Q: What does PBEsol+D3(BJ) give for alpha-cristobalite GeO2 (P41212) (-2.4% uniaxial strain along [110], other dimensions held)?
A: The harmonic average of the effective mass of holes over crystal directions is 2.378 m₀, the E(ε) − E(0) is 1.133 meV per atom and the uniaxial stress (+ tensile, − compressive) is -0.676 GPa.

Q: What does LDA give for Cu2Pd3Mg (P-3m1) ((10-10) plane strained biaxially by +4.5%, remaining dimensions unchanged)?
A: The density of electronic states g(E) within roughly 0.2 eV on either side of the Fermi level is 0.222 states/eV per atom, the E(ε) − E(0) is 55.99 meV per atom and the average in-plane stress (σxx + σyy)/2 (tensile > 0) is 13.52 GPa.

Task: estimate the PBEsol result for Cu4AgRh3 (P2/m).
Answer: average nearest-neighbor distance at the 12-coordinate Rh site 2.649 Å

Q: What does rVV10 give for C7H7BrO4 (P-1)?
A: The modulus of rigidity (Hill average) is 5.79 GPa, the Hill Young's modulus EH is 15.40 GPa and the VRH Poisson's ratio is 0.329.

Task: estimate the RPA@r2SCAN result for InFeRuV (F-43m).
Answer: ΔHf -0.06 eV atom⁻¹

Q: What does optB88-vdW give for Pt7NiGe4 (C2/m) (remark: doubtful: it includes the strain energy of another functional's geometry)?
A: The ΔHf is -0.25 eV atom⁻¹.

Task: estimate the HSE06+D3(BJ) result for ordered ZrVS0.5Se3.5 (P3m1).
Answer: highest spin magnetic moment among all atomic sites 1.473 μ_B

Task: estimate the optB88-vdW result for CdPb4S2Se3 (R-3m) (at the lattice parameters of Pb4MgS2Se3).
Answer: harmonic average of the effective mass of holes over crystal directions 0.214 m₀

Q: What does MACE-MPA-0 (machine-learned potential) give for Ni4Ru5Cu (P4/mmm)?
A: The modulus of rigidity (Hill average) is 100.0 GPa, the Hill Young's modulus EH is 264.3 GPa, the C11 is 366.3 GPa, the C12 is 193.5 GPa, the C13 is 201.0 GPa and the C33 is 302.9 GPa.

Q: What does r2SCAN give for MoVBr6 (R-3)?
A: The mean atomic volume is 26.4 A^3/atom.

Task: estimate the HSE06+D3(BJ) result for SPF3 (Pnma).
Answer: theoretical minimum direct band gap 4.297 eV

Q: What does r2SCAN give for CuAg9 (C2/m) (under 16 GPa pressure)?
A: The cell parameter a is 19.49 Å, the lattice parameter b is 2.772 Å, the cell length c is 5.623 Å, the ρ is 11.43 g/cm³, the mean nearest-neighbour distance is 2.720 Å and the distance from copper to the closest atom in its first coordination shell is 2.676 Å.

Q: What does PBEsol give for Pd3Al (Pm-3m)?
A: The C44 is 96.43 GPa, the VRH Poisson's ratio is 0.350, the polycrystalline longitudinal elastic wave velocity vl is 5.237 km s⁻¹, the polycrystalline transverse sound velocity is 2.513 km s⁻¹ and the Debye temperature (elastic) is 347.0 K.

Q: What does SCAN+rVV10 give for BaMgAsH (P4/nmm)?
A: The harmonic average of the effective mass of holes over crystal directions is 0.569 m₀.

Q: What does HSE06 give for Pt (R-3m) ((0001) biaxial strain, ε = -1%)?
A: The mean atomic volume is 15.1 A^3/atom.
In experiments on unstrained Pt (Fm-3m), the volume is 15.09 Å³/atom (diffraction).

Task: estimate the vdW-DF2 result for ordered VSe0.25Te1.75 (P3m1).
Answer: total magnetic moment per atom 0.35 μ_B/atom

Q: What does PBEsol give for Sc2SbSe (R-3m) ((11-20) biaxial strain, ε = -3.6%)?
A: The mean atomic volume is 21.0 A^3/atom.

Q: What does HSE06 give for Np (P4/nmm) (remark: doubtful)?
A: The mean magnitude of the group velocity on the Fermi surface is 3.389 10⁵ m/s.

Q: What does OFR2 give for ordered Pd5Se0.5S3.5 (P1) (uniaxial [010] strain of +2%)?
A: The density of electronic states g(E) within roughly 0.4 eV on either side of the Fermi level is 0.443 states/eV per atom.

Task: estimate the PBEsol result for NiZn7Pt (Fmm2).
Answer: density of electronic states g(E) within roughly 0.2 eV on either side of the Fermi level 0.317 states/eV per atom, modulus of rigidity (Hill average) 39.35 GPa, Hill Young's modulus EH 107.0 GPa, VRH Poisson's ratio 0.360, polycrystalline longitudinal elastic wave velocity vl 4.274 km s⁻¹ and polycrystalline transverse sound velocity 1.999 km s⁻¹

Task: estimate the PBEsol result for K2TaNbO6 (P4/mmm).
Answer: energy difference ΔE with respect to the Cm phase 2.28 meV per atom

Q: What does HSE06+D3(BJ) give for SeS2 (P-3m1)?
A: The theoretical bandgap energy is 1.11 eV.

Q: What does HSE06 give for AlPt4CoRu2 (P4/mmm) (at the lattice parameters of Ru2CoPt4Cu)?
A: The theoretical bandgap energy is 0.00 eV.

Task: estimate the GAM result for LiInGeS4 (I-4).
Answer: mean atomic volume 25.1 A^3/atom